Calculated properties

- tetragonal Hg₂GeTe₄ (I4̄, tetragonal): PBEsol elastic constant C44 18.74 GPa, Poisson's ratio (Hill average) 0.286, longitudinal speed of sound in a polycrystal 2.688 km/s, transverse speed of sound in a polycrystal 1.472 km/s, elastic Debye temperature 154.2 K
- rock-salt ZrN (Fm-3m), -0.8% biaxial strain in the (111) plane: AM05 theoretical band gap 0.0 eV [experimental value: unstrained ZrN (Fm-3m): band gap = 0 eV (a metal, no gap)]
- trigonal TiPb₂S₃Se₃ (P3m1, trigonal): r2SCAN+D3(BJ) formation energy -0.5 eV/atom
- trigonal B₃PAsSb (P3m1, trigonal), -2.25% biaxial strain in the (0001) plane: r2SCAN theoretical band gap 0.4 eV
- orthorhombic InGaPSb (Pmm2, orthorhombic): r2SCAN lowest optical phonon at the zone centre (negative if imaginary) 32.45 cm⁻¹
- BaCaSb (P4/nmm): HSE12s (remark: doubtful: the average over energy may be far from the value at the Fermi level itself, and can even change the other way) density of states within about 0.4 eV of the Fermi level 1.084 states/eV per atom
- rhombohedral Ge₂Sn₃ (R3m, rhombohedral), +1.5% biaxial strain in the (0001) plane: r2SCAN lowest optical phonon at the zone centre (negative if imaginary) 31.31 cm⁻¹
- tetragonal ScZr₄ (I4/m, tetragonal): PBEsol density of states within about 0.2 eV of the Fermi level 1.436 states/eV per atom, shear modulus (Hill average) 33.77 GPa, Young's modulus (Hill average) 89.74 GPa, elastic constant C11 125.8 GPa, elastic constant C12 60.74 GPa, elastic constant C13 75.62 GPa
- tetragonal GaTiO (P4/nmm, tetragonal): OFR2 volume 14 Å³/atom
- cubic AgIBr₆ (Fm3̄m, cubic): PBEsol bulk modulus 30 GPa
- rhombohedral LaIn₄AgS₈ (R3m, rhombohedral): LC-ωPBE volume 23 Å³/atom
- hexagonal WTaTiC₃ (P6̄, hexagonal): r2SCAN+rVV10 formation energy -0.2 eV/atom